Calculated properties

M06-2X gives Mg3Hg5S5Te3 (P3m1) a calculated smallest direct gap of 2.002 eV.
HSE06 gives trigonal Li2TeF6 (P-31m) a calculated smallest direct gap of 5.600 eV.
PBEsol gives Cu2ZnSiS4 (Pmn21) (+2.25% uniaxial strain along [001]) a calculated smallest direct gap of 1.286 eV. Measurements on unstrained Cu2ZnSiS4 (wurtz-stannite, Pmn21) find a smallest direct gap of 3.32 eV (300 K).
HSE06+D3 predicts that hexagonal nickel dioxide (P63mc) (+1.5% biaxial strain parallel to (0001)) has a calculated smallest direct gap of 2.647 eV, an energy relative to the unstrained cell of 6.408 meV/atom and a mean in-plane stress, positive in tension of 6.728 GPa.
AM05 predicts that Cs2KCo3Se6 (C2/m) (-2.4% biaxial strain in the (100) plane) has a calculated smallest direct gap of 0.537 eV.
r²SCAN gives rhombohedral cesium gold iodide Cs2AuI (R3m) a calculated smallest direct gap of 3.329 eV.
r²SCAN predicts that K2PbF2Cl2 (I4/mmm) has a calculated smallest direct gap of 3.819 eV.
LDA predicts that Al3As2Sb (I-4m2) has a calculated smallest direct gap of 1.121 eV.
HSE06 predicts that BaSrAg2Sb2 (P-3m1) has a calculated smallest direct gap of 0.977 eV.
PBEsol+D3(BJ) predicts that monoclinic Al4N3P (Pm) has a calculated smallest direct gap of 0.511 eV.
GFN1-xTB (tight binding) gives HfSi3C4 (P-4m2) (on the lattice of TiSi3C4) a calculated smallest direct gap of 1.122 eV.
GW (G0W0@PBE) gives Ga2IClBr4 (P1) a calculated smallest direct gap of 3.765 eV.
GLLB-SC predicts that Mg2HfO4 (Fd-3m) has a calculated smallest direct gap of 8.114 eV.
HSE06 predicts that rhombohedral ordered Cd0.5Zn0.5Se (R3m) has a calculated smallest direct gap of 1.695 eV. Experiment gives Cd0.5Zn0.5Se (alloy, F-43m) a band gap of 2.1 eV (experimental value quoted from Adachi's 2009 compilation).
HSE06 gives tetragonal potassium thallium vanadium selenide K2TlVSe4 (I-42m) (under 1.5 GPa pressure) a calculated smallest direct gap of 2.167 eV.
BLYP predicts that BaClBr (P4/nmm) has a calculated smallest direct gap of 4.867 eV.
HSE06 gives CdZn4Te5 (P3m1) (+1% biaxial strain in the (0001) plane) a calculated smallest direct gap of 1.853 eV.
HSE06 predicts that AgNa2LaI6 (R3) (on the lattice of KNa2LaI6) has a calculated smallest direct gap of 4.174 eV.
HSE06 predicts that tetragonal magnesium mercury zinc selenide Mg2HgZn2Se5 (I-4m2) (under 1 GPa pressure) has a calculated smallest direct gap of 1.960 eV.
HISS+SOC gives rhombohedral sodium lithium tin bromide NaLiSn2Br6 (R3) (at the lattice parameters of NaLiSn2Cl6) a calculated smallest direct gap of 3.274 eV.
GW (G0W0@HSE06) gives tetragonal ZnGa2SiN4 (I-42m) (at the lattice parameters of ZnGa2GeN4) a calculated smallest direct gap of 4.078 eV.
HSE06 gives CdZn5S5Se (P3m1) a calculated smallest direct gap of 2.407 eV.
DD-r2SCANH gives trigonal sodium calcium scandium fluoride NaCaScF6 (P3) a calculated smallest direct gap of 12.23 eV.
HSE06 predicts that Cs2BaCd2Se4 (C2/m) (+3.6% uniaxial strain along [100], other dimensions held) has a calculated smallest direct gap of 2.355 eV.